Computed values

Crystal	Symmetry	System	Method	Result	measured
Sn3Ge3N8	C2	-	DFT-PBE	calculated widest band gap in the vicinity of the Fermi level 0.398 eV; calculated highest occupied to lowest unoccupied eigenvalue gap 0.398 eV	-
Sn3SSe5	P3m1	I substituting for S, 1 in 4	PBE+D3(BJ)	calculated widest band gap in the vicinity of the Fermi level 0.395 eV; calculated highest occupied to lowest unoccupied eigenvalue gap 0.000 eV	undoped Sn3SSe5 (alloy, P-3m1): optical gap = 1.41 eV (300 K, piezoreflectance)
Mg4AsBr3Cl2	P31m	neutral Br-on-Cl antisite, 30-atom cell	r2SCAN+rVV10	calculated widest band gap in the vicinity of the Fermi level 2.611 eV; calculated highest occupied to lowest unoccupied eigenvalue gap 2.611 eV	-
Sn4S3Se5	Cm	Bi substituting for Sn (site 3 of 4), 12.5% Bi	mBJ	calculated widest band gap in the vicinity of the Fermi level 0.366 eV; calculated highest occupied to lowest unoccupied eigenvalue gap 0.000 eV	-
8H-ZnS	-	Te replacing S (site 3 of 4), 1 in 24	PBE0@PBE	calculated widest band gap in the vicinity of the Fermi level 3.419 eV; calculated highest occupied to lowest unoccupied eigenvalue gap 3.419 eV	undoped ZnS (8H, P63mc): band gap = 3.83 eV
MgF2	P3121	-	DFT (r2SCAN)	calculated widest band gap in the vicinity of the Fermi level 7.296 eV; calculated highest occupied to lowest unoccupied eigenvalue gap 7.296 eV	MgF2 (P42/mnm): optical gap = 11.8 eV (single crystal, approximate one-photon absorption edge)
SnGeSeTe	#160	-	r2SCAN+rVV10	calculated widest band gap in the vicinity of the Fermi level 0.265 eV; calculated highest occupied to lowest unoccupied eigenvalue gap 0.265 eV	-
zircon ThGeO4	-	Ta replacing Th, 1 in 6	PBE0	calculated widest band gap in the vicinity of the Fermi level 3.505 eV; calculated highest occupied to lowest unoccupied eigenvalue gap 2.495 eV; net spin magnetisation per cell 1 μ_B	-
Sn2Ge7Si7	C2	neutral Sn-on-Si antisite (next to 1 Ge and 3 Si), 32-atom cell	hybrid DFT (HSE06)	calculated widest band gap in the vicinity of the Fermi level 0.973 eV; calculated highest occupied to lowest unoccupied eigenvalue gap 0.973 eV	-
W12PS11Se12	-	sheet	DFT (r2SCAN)	calculated widest band gap in the vicinity of the Fermi level 1.295 eV; calculated highest occupied to lowest unoccupied eigenvalue gap 0.256 eV	-
AgI	#119	S replacing I, under +3% of biaxial strain in the (001) plane, 1 in 16	revPBE	calculated widest band gap in the vicinity of the Fermi level 1.568 eV; calculated highest occupied to lowest unoccupied eigenvalue gap 0.000 eV	undoped AgI (phase not stated): band gap = 2.7 eV (298 K)
orthorhombic HgO	-	Cu replacing Hg, 1 in 16	HSE06+D4	calculated widest band gap in the vicinity of the Fermi level 1.990 eV; calculated highest occupied to lowest unoccupied eigenvalue gap 1.990 eV; net spin magnetisation per cell 1 μ_B; highest spin moment of any atom 0.713 μ_B	undoped HgO (Pnma): band gap = 2.2 eV
sillimanite (Al2SiO5)	-	-	HSE06@PBE	calculated widest band gap in the vicinity of the Fermi level 7.084 eV; calculated highest occupied to lowest unoccupied eigenvalue gap 7.084 eV	band gap = 9.1 eV (single crystal, XPS valence edge plus core-level electron energy loss onset)
SnSiO4	#65	In replacing Sn, 1 in 4	DFT (LDA)	calculated widest band gap in the vicinity of the Fermi level 2.514 eV; calculated highest occupied to lowest unoccupied eigenvalue gap 0.000 eV	-
Al4P3As	#6	-	DFT-PBEsol	calculated widest band gap in the vicinity of the Fermi level 1.317 eV; calculated highest occupied to lowest unoccupied eigenvalue gap 1.317 eV	-
Li2Sr2Mg2O5	#164	-	GLLB-SC	calculated widest band gap in the vicinity of the Fermi level 6.525 eV; calculated highest occupied to lowest unoccupied eigenvalue gap 6.525 eV	-